Calculated properties

compound, space group, system, method, result, experimental value
CdHg3Te4, Cm, -, MACE-MPA-0 (machine-learned potential), volume per atom 37.0 Å3/atom, -
C5Si4Ti, R3m, -, GGA-PBE, electron effective mass m* 1.03 m₀, -
Ag3Cu3In2, Pm, -, PET-OMat-S (machine-learned potential), formation energy 0.03 eV/atom, -
beta-quartz O2Si, -, +2.4% biaxial strain in the (0001) plane, LDA, theoretical bandgap energy 5.41 eV, "O2Si (P3221): optical gap 8.5 eV (the onset of absorption, not the exciton's peak, at 80 K, by optical absorption, on a single crystal)"
rock-salt KCl, Fm-3m, -, r²SCAN+rVV10, Poisson's ratio (Voigt–Reuss–Hill average) 0.275; polycrystalline longitudinal sound velocity 4.156 km s⁻¹; v_t (polycrystal) 2.317 km s⁻¹; Debye temperature Θ_D from the average sound velocity 246.5 K, "Poisson's ratio 0.27 (sylvite, isotropic polycrystal average), longitudinal speed of sound 3.946 km/s (rock salt, 298 K, Hill average from single-crystal elastic constants, ultrasonic pulse), transverse speed of sound 2.19 km/s (300 K, isotropic average from single-crystal constants), Debye temperature 235 K (limit as T approaches 0 K)"
TaRu2Co3, P3m1, -, GGA-PBEsol, formation energy 0.20 eV/atom, -
CdCu, P4mm, -, GGA-PBEsol, average DOS within approximately ±0.2 eV of the Fermi level 0.282 states/eV per atom, -
cubic BaO3Zr, Pm-3m, "at 8 GPa, started as Amm2", GW (G₀W₀@PBE), theoretical bandgap energy 4.78 eV, "BaO3Zr (cubic perovskite, Pm-3m) at ambient pressure: band gap 4.74 eV (UV-visible transmittance)"
3R-WS2, R3m, "-2.25% biaxial strain in the (0001) plane, other dimensions held", PBE+D3(BJ), lowest zone-center optical phonon frequency (negative if imaginary) 301.4 cm^-1; average high-frequency dielectric constant 11.83; direction-averaged n(0) 3.439; birefringence (n_e − n_o) -1.030, "WS2 (P63/mmc): size of the birefringence 1.31 (roughly, optically negative, for light of 1,550 nm, by spectroscopic ellipsometry, on exfoliated multilayer flakes); unstrained WS2 (3R, R3m): electronic permittivity 6.8 (along c, from reflectance at 0.83 um, at liquid-nitrogen temperature); unstrained WS2 (layered, uniaxial, P63/mmc): refractive index 2.44 (at 1550 nm, along c, spectroscopic ellipsometry)"
Nb2S5, Pmm2, -, revTPSS, average DOS within approximately ±0.4 eV of the Fermi level 0.361 states/eV per atom, -
Cu3Au-type Ni3Pt, -, -, r²SCAN, volume per atom 11.9 Å3/atom, -
GdKO6Sn2, P4/mmm, -, GGA-PBEsol, formation energy -2.16 eV/atom, -